RPBE run on PtNiSi (Pm) finished: calculated band gap = 0.0 eV; vs measured: PtNiSi (P-62m): band gap = 0 eV (metallic, no gap)
HSE06@PBE run on β-GaS (P63/mmc), +1.5% biaxial strain in the (0001) plane finished: calculated band gap = 2.1 eV; vs measured: unstrained GaS (P63/mmc): band gap = 2.5 eV